Simulation summary

We ran HSE06 hybrid DFT on vacancy-ordered double perovskite Cs2SnCl6 [Fm-3m, cubic] and found that its computed widest gap in the density of states around EF is 4.017 eV and its computed energy gap between occupied and unoccupied states is 4.017 eV. As measured, it has an optical gap of 4.89 eV (powder, diffuse reflectance).